DFT results

YPtSb in F-43m, -0.75% uniaxial strain along [111]; TASK; calculated lowest direct band-gap energy E_dir: 0.429 eV; vs measured: unstrained YPtSb (F-43m): band gap 0.16 eV (high-temperature resistivity)
tetragonal AuIn4AlSe8 in #111; DFT-HSE06; calculated lowest direct band-gap energy E_dir: 1.221 eV
tetragonal MgGeP2 in #122, shear strain of +1.5% between the [100] and [001] directions; DFT-PBEsol; calculated lowest direct band-gap energy E_dir: 1.279 eV; vs measured: unstrained MgGeP2 (sphalerite, F-43m): band gap 2.0 eV
CuAgCdSnS2Te2 in C2; DFT-HSE06; calculated lowest direct band-gap energy E_dir: 0.578 eV; directionally averaged hole effective mass (harmonic mean): 0.246 m0
rhombohedral ordered K0.5Li0.5NbO3 in #160; DFT-HSE06; calculated lowest direct band-gap energy E_dir: 3.994 eV
tetragonal AgGa3As2Te2 in #115, at the lattice parameters of AgAl3As2Te2; B3PW91; calculated lowest direct band-gap energy E_dir: 0.942 eV
ScSiTe3 in P-31m; GW (G0W0 from r2SCAN); calculated lowest direct band-gap energy E_dir: 2.024 eV
MgZn3O4 in R-3m; DFT-HSE06; calculated lowest direct band-gap energy E_dir: 3.409 eV; vs measured: Mg0.25Zn0.75O (alloy, wurtzite, P63mc): band gap 3.8 eV (film, 300 K, optical absorption)
HgInPTe in R3m, on the lattice of HgInPSe; DFT-HSE06; calculated lowest direct band-gap energy E_dir: 0.551 eV
CdMgSTe in Pmm2; MS0; calculated lowest direct band-gap energy E_dir: 1.526 eV
trigonal ordered Mg0.25Hg0.5Zn0.25Te in #156, at the lattice parameters of CdHg2ZnTe4; GW (G0W0 from HSE06); calculated lowest direct band-gap energy E_dir: 0.988 eV
K2SeSO5 in P1; DFT-HSE06; calculated lowest direct band-gap energy E_dir: 5.461 eV
tetragonal MgAg2SnSe4 in #82; RS-DDH; calculated lowest direct band-gap energy E_dir: 1.281 eV
hexagonal RbTlS2 in #187; DFT-PBEsol; calculated lowest direct band-gap energy E_dir: 1.661 eV
PbCuAgGeS3Se in P1; WC; calculated lowest direct band-gap energy E_dir: 1.267 eV
orthorhombic Sr2GeO4 in #40, -3% equibiaxial strain in (010), other strain components zero; r2SCAN+D3(BJ); calculated lowest direct band-gap energy E_dir: 4.070 eV